Formula; Space group; Case; Functional; Remark; Volume per atom [Å^3/atom]; experiment
cubic LaScF₆; Fm3̄m, no. 225; -; BEEF-vdW; -; 21.4; -
hexagonal Zr₃PtNi₂Zn₃; P6̄2m, no. 189; -; PBEsol; -; 15.8; -
2H-TaS2; P63/mmc; -; LDA; -; 17.8; volume 19.18 Å³/atom (diffraction)
orthorhombic Ba₆SrCa₂Zn₃; Cmm2, no. 35; +3% biaxial strain in the (001) plane; r2SCAN; -; 46.0; -
rhombohedral KYSe₂; R3̄m, no. 166; -; PBEsol; -; 28.1; -
D022 tantalum trialuminide; I4/mmm, no. 139; -; MACE-MPA-0 (machine-learned potential); -; 15.3; volume 15.75 Å³/atom (293 K, diffraction)
hexagonal AgInSn; P6₃mc, no. 186; -; PET-OMat-S (machine-learned potential); -; 25.4; -
tetragonal TeO₂F₂; P4/mmm, no. 123; -; r²SCAN+rVV10; -; 17.9; -
tetragonal ScGeSb; P4/nmm, no. 129; -; TM; -; 20.7; -
tetragonal VPd₂Pt; P4/mmm, no. 123; -2.4% biaxial strain in the (100) plane; HISS; doubtful: the cells may be in different spin or electronic states, so their differences needn't come from the stated change; 14.6; -
monoclinic K₂CdSiS₃Te; Cm, no. 8; -; r²SCAN+SOC; -; 28.7; -
ZrNbCu2Si4; P4mm; -; HSE06; -; 14.6; -